dreyerite (BiVO4), substitutional nitrogen impurity at the oxygen site by r2SCAN with HSE06 band edges => photoluminescence linewidth at 300 K for recombination of a conduction-band electron with the defect in charge state 0 0.65 eV
MoO3-II (space group P21/m, #11), oxygen vacancy, reduced coordinates (0.6, 0.25, 0.18), position 2e by r2SCAN+rVV10 with HSE06 band edges (remark: further charges may be stable) => emission bandwidth at 300 K for hole capture by a center of charge +1 0.60 eV
Ni3Cu (space group P4/mmm, #123), (102) surface plane, Ni3Cu-terminated, with Ni3Cu beneath by DFT (r2SCAN) => atom-projected moment m of the Ni atoms closest to the surface 0.80 μ_B
Ba2MnScS5 (space group Cmc21), (010) surface, ending in S over S and Mn, from the bulk band edges by hybrid DFT (HSE06) => ionization energy 5.90 eV
Zn4B6O12S (space group I-43m, #217), (100) surface plane, terminated by half a plane of B, with 2 Zn beneath, from the bulk band edges by DFT (r2SCAN) => conduction band minimum below the vacuum level 2.69 eV
NaAlO2 (space group Pna21), (110) surface, ending in NaO over Na, from the bulk band edges by hybrid DFT (HSE06) => ionization energy 6.62 eV
Sr3GeN3 (space group R-3), (01-12) surface, ending in Sr over N, from the bulk band edges by DFT (r2SCAN) => conduction band minimum below the vacuum level 2.49 eV
Ba2RhPdIn6 (space group Immm), (010) surface, ending in 2 In over Ba2RhPdIn2 by DFT (r2SCAN) => surface energy per unit area 0.73 J m⁻²
baddeleyite-type HfO2, substitutional sulfur impurity at the oxygen site paired with the hydrogen interstitial by DFT (r2SCAN) (remark: S_O–H_i(+5) may not be converged; a level of S_O–H_i may be missing) => binding energy E_b (energy released on pairing) for S_O^4+ + H_i^+ → (S_O-H_i)^5+ -0.50 eV
TiCoAs (space group Pnma, #62), Sr in dilute solid solution by DFT (r2SCAN) (remark: it replaces Ti) => solution enthalpy at the solid solubility limit 3.58 eV, volume change ΔV 16.2 Å³ per solute atom
BaMg2Sb2 (space group P-3m1, #164), (0001) surface plane, Mg-terminated, with Sb beneath, from the bulk band edges by hybrid DFT (HSE06) => conduction band minimum below the vacuum level 2.85 eV
ordered ZrSe0.5S1.5 (space group C2/m, #12), (201) surface plane, S-terminated, with S, Zr, S and Zr beneath, from the bulk band edges by r2SCAN+rVV10 => ionization energy 6.59 eV [lab value: ZrSe0.5S1.5 (alloy, P-3m1): ionisation energy = 6.74 eV ((001) face, photoemission threshold)]